1. hexagonal NbLa<sub>3</sub>Sb<sub>5</sub> (space group #193): r2SCAN+rVV10 ΔH<sub>f</sub> -1.1 eV per atom
2. anticotunnite Na<sub>2</sub>S: r²SCAN ΔH<sub>f</sub> -1.2 eV per atom; vs measured: Na2S (Fm-3m): formation enthalpy -365 kJ/mol (298 K, thermochemical tables)
3. orthorhombic Au<sub>2</sub>CsPS<sub>4</sub> (space group #23): r2SCAN+rVV10 ΔH<sub>f</sub> -0.5 eV per atom
4. triclinic SnS<sub>8</sub>F<sub>2</sub> (space group #1): r²SCAN ΔH<sub>f</sub> -0.6 eV per atom
5. CaLu2C6 (space group C2/m), no spin: r²SCAN ΔH<sub>f</sub> -0.3 eV per atom
6. SrAl2I8 (space group P2/c): r2SCAN+rVV10 ΔH<sub>f</sub> -1.1 eV per atom
7. rhombohedral InMg<sub>2</sub>Li<sub>2</sub> (space group #166): r²SCAN ΔH<sub>f</sub> -0.2 eV per atom
8. tetragonal Pt<sub>2</sub>PdTa (space group #139): r²SCAN ΔH<sub>f</sub> -0.7 eV per atom
9. monoclinic Sc<sub>4</sub>TbS<sub>5</sub> (space group #12): r²SCAN ΔH<sub>f</sub> -2.1 eV per atom
10. cubic PdMgLiSi (space group #216): r²SCAN ΔH<sub>f</sub> -0.4 eV per atom
11. tetragonal Bi<sub>4</sub>Ni<sub>3</sub>La<sub>2</sub> (space group #99): r2SCAN+rVV10 ΔH<sub>f</sub> -0.5 eV per atom
12. tetragonal HgF<sub>2</sub> (space group #136): GGA-PBE ΔH<sub>f</sub> -1.4 eV per atom; vs measured: HgF2 (cubic, Fm-3m): formation enthalpy -422.6 kJ/mol, or -1.46 eV/atom (298 K)
13. orthorhombic Sr<sub>3</sub>KGe<sub>4</sub> (space group #25): GGA-PBEsol ΔH<sub>f</sub> -0.5 eV per atom
14. rhombohedral BiLiSe<sub>2</sub> (space group #166): r²SCAN ΔH<sub>f</sub> -0.8 eV per atom
15. monoclinic Ca<sub>2</sub>BrCl<sub>3</sub> (space group #4): r2SCAN+rVV10 ΔH<sub>f</sub> -2.7 eV per atom
16. half-Heusler MgLiSb (space group #216): r²SCAN ΔH<sub>f</sub> -0.7 eV per atom